First-principles data

Ni2In-type MnNiGa by r2SCAN -> formation energy -0.4 eV/atom
tetragonal F7 Fe2 Rb1 (I4/mmm, no. 139) by r²SCAN+U -> formation energy -2.6 eV/atom
orthorhombic Co2 Ni1 Se5 Zn2 (C222_1, no. 20) by r2SCAN -> formation energy -0.5 eV/atom
tetragonal Mn2 Ru1 Te1 Tl1 (P4/nmm, no. 129) by r2SCAN -> formation energy -0.2 eV/atom
Mn7NiSn (P3m1) by r2SCAN -> formation energy -0.1 eV/atom
tetragonal As2 Ca9 O2 Sb4 (I4/m, no. 87) by r²SCAN+rVV10 -> formation energy -1.7 eV/atom
trigonal F4 K6 Mo1 O7 S1 (P3m1, no. 156) by r2SCAN -> formation energy -2.4 eV/atom
rhombohedral Be4 Co3 S7 (R3m, no. 160) by r2SCAN -> formation energy -0.9 eV/atom
tetragonal Al2 Ba3 F12 (P-4m2, no. 115) by r2SCAN -> formation energy -4.0 eV/atom
monoclinic Ba1 Ga1 N1 O1 (P2_1, no. 4), no spin by r2SCAN -> formation energy -1.5 eV/atom
tetragonal Co1 K1 O2 (I-42d, no. 122) by r²SCAN+U -> formation energy -1.4 eV/atom
CuNi3O4 (I4/mmm) by r2SCAN -> formation energy -1.0 eV/atom
Mn2CoAl (Fm-3m) by r2SCAN -> formation energy -0.3 eV/atom
tetragonal Mn1 N1 Ni1 (P4/mmm, no. 123) by r2SCAN -> formation energy -0.4 eV/atom
tetragonal Al1 Ba1 F7 Sr1 (P4/nmm, no. 129) by r2SCAN -> formation energy -4.1 eV/atom
tetragonal LiMnO2 (lithium manganese dioxide) (I4_1/amd, no. 141) by r²SCAN+U -> formation energy -2.1 eV/atom [measured: LiMnO2 (Pmmn): formation enthalpy -839.4 kJ/mol (powder, 300 K)]
MnFeO2 (Cc) by r2SCAN -> formation energy -1.6 eV/atom
alpha-HoSF by r2SCAN -> formation energy -3.4 eV/atom
Sc2NBr (P63/mmc) by r2SCAN -> formation energy -1.7 eV/atom
tetragonal Ba1 Ge1 Mg1 O4 (I-4, no. 82) by r2SCAN -> formation energy -2.6 eV/atom
tetragonal As4 Ca9 O2 Sb2 (I4/m, no. 87) by r2SCAN -> formation energy -1.7 eV/atom
KFeS2 (C2/c) by r2SCAN -> formation energy -1.0 eV/atom
cubic Ni1 O4 Sr3 (Pm-3m, no. 221) by r2SCAN -> formation energy -2.3 eV/atom
2H-copper(I) ferrite by r²SCAN+U -> formation energy -1.3 eV/atom [measured: CuFeO2 (R-3m): formation enthalpy -127.3 kcal/mol (single crystal, 298 K)]
trigonal As2 Fe1 Mn1 Sr1 (P-3m1, no. 164) by r2SCAN -> formation energy -0.7 eV/atom